DFT results

formula & space group & case & functional & remark & result & expt. \\
\hline
intermetallic Pd$_4$Zn$_5$ & No. 139 & - & GGA-PBEsol & - & DOS within ~0.2 eV of E$_F$ 0.353 states/eV per atom & - \\
zinc hexafluorotitanate (ZnTiF$_6$) & No. 148 & - & HSE & - & calculated band-gap energy 6.4 eV & - \\
PtCuNi & P3m1 & - & GGA-PBEsol & - & cell volume per atom 13 Å³ per atom & - \\
SiSb$_4$Te$_7$ & No. 164 & +2.4% biaxial strain in (0001), no Poisson relaxation & HSE12s & - & calculated band-gap energy 0.5 eV & - \\
ZnMnSi (zinc manganese silicide) & No. 129 & - & SevenNet-0 (machine-learned potential) & not the ground state & bulk elastic modulus 96 GPa & - \\
CdHg$_5$S$_5$Se & No. 156 & - & Stillinger-Weber (force field) & - & cell volume per atom 26 Å³ per atom & - \\
AtBr$_2$Cl & No. 36 & - & r2SCAN+D4 & - & conduction-band effective mass 0.81 mₑ & - \\
RbCs5As2 & P3m1 & - & MACE-MPA-0 (machine-learned potential) & - & heat of formation -0.2 eV/atom & - \\
Ag$_8$In$_2$SnPbSb$_4$ & No. 65 & - & HSE & doubtful & DOS within ~0.4 eV of E$_F$ 0.299 states/eV per atom & - \\
monoclinic Y4SnSbS2 & No. 10 & - & r2SCAN+SOC & - & calculated band-gap energy 0.0 eV & - \\
FrCsMnF$_5$ (francium cesium manganese fluoride) & No. 47 & - & r²SCAN & - & bulk elastic modulus 24 GPa & - \\
RhCo5 & C2/m & - & SevenNet-l3i5 (machine-learned potential) & - & modulus of rigidity (Hill average) 82.39 GPa; E$_{Hill}$ 218.3 GPa; Voigt-Reuss-Hill Poisson ratio ν$_{VRH}$ 0.325; longitudinal acoustic velocity (polycrystalline average) 5.740 km/s; S-wave velocity of the polycrystalline material 2.925 km/s; Debye temperature Θ$_D$ from the average sound velocity 433.3 K & - \\
cubic barium titanium oxide & No. 221 & - & GW (G₀W₀@PBE) & - & calculated band-gap energy 3.0 eV & band gap 3.41 eV (thermal gap from high-temperature equilibrium conductivity (above 600 C), conductivity minimum vs PO2) \\
C$_2$F$_6$Te & No. 11 & - & evGW0@r2SCAN & - & calculated minimum vertical band gap 5.613 eV & - \\
intermetallic Ti$_2$Co$_2$Ag & No. 127 & constrained to the Hf$_2$Co$_2$Ag lattice & r²SCAN & - & stiffness matrix element C33 132.4 GPa; stiffness matrix element C44 42.16 GPa; Voigt-Reuss-Hill Poisson ratio ν$_{VRH}$ 0.267; longitudinal acoustic velocity (polycrystalline average) 4.349 km/s; S-wave velocity of the polycrystalline material 2.451 km/s; Debye temperature Θ$_D$ from the average sound velocity 323.5 K & - \\
Co$_2$SbPO$_6$ & No. 63 & - & r²SCAN & not the ground state & magnetic moment 0.6 μ_B/atom & - \\
LuBiH2O2S2 & Pm & - & HSE & - & conduction-band effective mass 0.56 mₑ & - \\
CoPd & Pm-3m & - & PET-OMat-S (machine-learned potential) & - & cell volume per atom 13 Å³ per atom & - \\
Li$_2$HCl & No. 166 & - & GGA-PBEsol & - & lowest zone-center optical phonon frequency (negative if imaginary) 231.3 cm⁻¹ & - \\
silicon disulfide (SiS$_2$) & No. 5 & - & HSE & - & calculated band-gap energy 4.2 eV & - \\
L21 HfCo$_2$Sn & - & - & LDA & doubtful: it includes the strain energy of another functional's geometry & heat of formation -0.4 eV/atom & - \\
CuSnO2 & C2/m & -4.5% biaxial strain in the (010) plane, other dimensions held & HSE12 & - & largest atomic spin magnetic moment 0.734 Bohr magnetons & - \\
LiYPo2 & R-3m & - & GGA-PBEsol & without LO-TO splitting & highest optical phonon frequency at Γ 218 cm⁻¹ & - \\
SnCl$_3$Br & No. 31 & at p = 0.5 GPa & r2SCAN+D3(BJ) & - & calculated band-gap energy 3.2 eV & - \\
intermetallic V$_7$Ni & No. 229 & - & MEAM (force field) & - & bulk elastic modulus 172 GPa & - \\
aluminum tetraoxycarbide (Al$_4$CO$_4$) & No. 36 & -1% equibiaxial strain in (001) & r²SCAN & - & cell volume per atom 12 Å³ per atom & unstrained Al4CO4 (Cmc21): volume 12.46 Å³/atom (diffraction) \\
MgTiVO$_4$ (magnesium titanium vanadium oxide) & No. 8 & - & MACE-MPA-0 (machine-learned potential) & not the ground state & cell volume per atom 11 Å³ per atom & - \\
intermetallic Ag$_2$AuCu$_5$ & No. 38 & at p = 15 GPa & LDA & - & DOS within ~0.2 eV of E$_F$ 0.263 states/eV per atom & - \\
C$_{16}$H$_{11}$ClO & No. 1 & -1% equibiaxial strain in (001) & CAM-B3LYP & - & calculated band-gap energy 5.8 eV & - \\
Sr2SnO4 & P42/ncm & -0.5% uniaxial strain along [001] & r²SCAN & - & cell volume per atom 15 Å³ per atom & - \\
Ca4NiCu3 & Pmm2 & - & TM & - & calculated band-gap energy 0.0 eV & - \\
intermetallic MgNbCu$_4$ & No. 216 & - & r²SCAN & - & heat of formation 0.1 eV/atom & - \\